Calculated properties

With MS0, we obtain for ordered FrRb3Te1.5Se0.5 (Fmm2, no. 42) an E_f of -1.1 eV per atom. Calculations on cesium sodium gallium iodide (Cs2NaGaI4) (P2/m, no. 10) with DFT-PBEsol yield an E_f of -1.3 eV per atom. With PET-OMat-S (machine-learned potential), we obtain for InGa6As5Sb2 (Imm2) (at 1.5 GPa) (remark: without LO-TO splitting) a highest phonon wavenumber at q = 0 (without LO–TO splitting) of 257 cm⁻¹. With DFT-PBEsol, we obtain for niobium molybdenum silicide (NbMoSi4) (C2/m, no. 12) a volume per atom of 14 Å³/atom. With AM05, we obtain for KVCl6 (R-3) (remark: doubtful: it relaxed to a cell whose proportions differ from the given one's by over 8%) a volume per atom of 32 Å³/atom. Calculations on Sr2Ru2NiIrAs4 (C222, no. 21) with vdW-DF3-opt2 yield an average DOS within approximately ±0.2 eV of the Fermi level of 0.599 states/eV per atom. Calculations on hafnium tantalum nickel silicide (HfTaNi4Si4) (Cmmm, no. 65) with DFT-HSE06 yield a volume per atom of 13 Å³/atom. Calculations on PrSeF (P4/nmm, no. 129) with DFT-r2SCAN yield a magnetization M of 0.7 μB/atom. With DFT-r2SCAN, we obtain for manganese ruthenium arsenide (MnRu2As) (Fm-3m, no. 225) an average DOS within approximately ±0.2 eV of the Fermi level of 0.576 states/eV per atom, an average Fermi velocity of 3.382 10⁵ m/s, a spin polarisation near the Fermi level of 91.63 % and a largest on-site spin moment of 3.658 μ_B. With DFT-r2SCAN, we obtain for intermetallic Nb2V3Al (R-3m, no. 166) ((11-20) plane strained biaxially by +1.2%) an average DOS within approximately ±0.2 eV of the Fermi level of 0.996 states/eV per atom, an E(ε) − E(0) of 3.358 meV per atom and an average in-plane stress (tensile positive) of 2.874 GPa. Calculations on ordered PbCdS0.5Se1.5 (Pm, no. 6) (shear strain of +3.6% between the [001] and [010] directions) with rev-vdW-DF2 yield an E(ε) − E(0) of 2.382 meV per atom and a tangential stress of 0.810 GPa. With TM, we obtain for niobium cobalt ruthenium silicide (NbCoRuSi2) (I-4m2, no. 119) a volume per atom of 14 Å³/atom. With HISS, we obtain for NiCoS2 (P-4m2) a largest on-site spin moment of 2.538 μ_B. Calculations on potassium cadmium indium selenide (KCd2InSe4) (I-42m, no. 121) with r²SCAN+D3(BJ)-ATM (remark: doubtful: it relaxed to a cell whose proportions differ from the given one's by over 8%) yield an E_f of -0.8 eV per atom. Calculations on MgMoN2 (P63/mmc) (-1.5% biaxial strain in the (10-10) plane) with SevenNet-0 (machine-learned potential) yield an E(ε) − E(0) of 6.593 meV per atom and an average in-plane stress (tensile positive) of -7.243 GPa. With EV93, we obtain for BaSrPF (P4/nmm, no. 129) an orientationally averaged electronic relative permittivity εr,∞ of 5.668 and a polarization-averaged long-wavelength refractive index of 2.381. Calculations on InSb-IV (Cmcm, no. 63) (+2.4% strain applied along the [100] axis) with DFT-PBEsol yield a unit cell dimension a of 6.165 Å, a b of 6.216 Å, a lattice constant c of 17.27 Å, a density of 7.124 g cm⁻³, an average nearest-neighbor distance ⟨dNN⟩ of 3.001 Å and a shortest In–X distance (X in the first shell) of 3.013 Å. In the lab, unstrained InSb (F-43m) shows a density of 5.775 g/cm³ (298 K). With DFT-PBEsol, we obtain for ordered TaZr0.75Ti0.25Si (C2/m, no. 12) an average DOS within approximately ±0.4 eV of the Fermi level of 0.604 states/eV per atom, a G_Hill of 64.65 GPa, a polycrystalline Young's modulus (Hill) of 172.0 GPa, a frequency of the highest optical mode at Γ in the computed cell of 402.7 cm⁻¹, a mixing enthalpy with respect to I4/mmm TaTiSi and I4/mmm TaZrSi of 5.819 meV per atom and a Poisson's ratio (Hill) of 0.330. With B3LYP, we obtain for ordered HfS1.5Se0.5 (P-3m1, no. 164) a theoretical smallest valence-to-conduction band gap at the same k-point of 2.063 eV. Calculations on indium aluminum arsenide (In3Al4As7) (R3m, no. 160) with DFT-r2SCAN yield an E_f of -0.5 eV per atom. With DFT-r2SCAN, we obtain for niobium cobalt nickel silicide (NbCoNiSi2) (I-4m2, no. 119) an E_f of -0.5 eV per atom. Calculations on Fe6In5Pb (Immm) with PET-OMat-S (machine-learned potential) yield an E_f of 0.1 eV per atom. Calculations on ilmenite-type NiTiO3 (-1.5% strain applied along the [0001] axis) with DFT-HSE06 (remark: not the ground state; without LO-TO splitting) yield a highest phonon wavenumber at q = 0 (without LO–TO splitting) of 725 cm⁻¹. When unstrained NiTiO3 (R-3) is measured, the highest zone-centre phonon is 705 cm⁻¹ (powder, Raman spectroscopy). Calculations on Cd2Zn4Se4STe (P1, no. 1) with DFT-HSE06 yield a theoretical bandgap of 2.1 eV. With DFT-r2SCAN, we obtain for barium gold phosphide (Ba2AuP) (Fm-3m, no. 225) an effective mass of electrons of 0.17 m₀. With LDA (VWN), we obtain for intermetallic MgScRuCu (F-43m, no. 216) an average DOS within approximately ±0.2 eV of the Fermi level of 0.323 states/eV per atom and an average Fermi velocity of 3.931 10⁵ m/s. With DFT-PBEsol, we obtain for Ga4SeS3Te2 (Cm) a volume per atom of 26 Å³/atom. Calculations on calcium zirconium lead oxide (CaZrPbO5) (P-1, no. 2) (+2.4% strain applied along the [100] axis) with PET-OMAD-S (machine-learned potential) yield an E(ε) − E(0) of 3.379 meV per atom and a uniaxial normal stress (compression negative) of 3.215 GPa. With optB88-vdW, we obtain for ordered Cd0.8Zn0.2S (R3m, no. 160) a theoretical smallest valence-to-conduction band gap at the same k-point of 1.125 eV. With DFT (LDA), we obtain for TlSiS3 (P-31m, no. 162) ((0001) plane strained biaxially by +1.5%) an E(ε) − E(0) of 3.711 meV per atom and an average in-plane stress (tensile positive) of 1.894 GPa. Calculations on BaNi2P2 (I4/mmm) (+2.4% biaxial strain in the (001) plane) with DFT-PBEsol yield a strain perpendicular to the (001) plane of -2.750 %. Calculations on YZnPO (R-3m, no. 166) with DFT-PBEsol yield a volume per atom of 16 Å³/atom.